NaCuSe (P4/nmm): theory against experiment

Lattice constant a. Calculations give 4.106 Å with DFT-PBE, 4.027 Å with DFT-PBEsol and 4.049 Å with DFT-r2SCAN. Measurements give 4.1 Å (diffraction).

Lattice constant c. Calculations give 6.81 Å with DFT-PBEsol, 6.898 Å with DFT-PBE and 6.81 Å with DFT-r2SCAN. Experiment gives 6.82 Å (diffraction).

Volume. Calculations give 18.42 Å³/atom with HSEsol, 18.78 Å³/atom with optB86b-vdW, 19.38 Å³/atom with DFT-PBE, 18.54 Å³/atom with WC, 19.17 Å³/atom with CHGNet 0.3.0 (machine-learned potential), 18.59 Å³/atom with PET-MAD-S 1.6 (machine-learned potential), 18.68 Å³/atom with DFT-r2SCAN, 18.41 Å³/atom with DFT-PBEsol, 17.53 Å³/atom with DFT (LDA), 19.07 Å³/atom with DFT-HSE06, 19.3 Å³/atom with MACE-MPA-0 (machine-learned potential), 20.32 Å³/atom with revPBE, 19.15 Å³/atom with PET-OMat-S (machine-learned potential) and 18.69 Å³/atom with r²SCANh. Measurements give 19.11 Å³/atom (diffraction).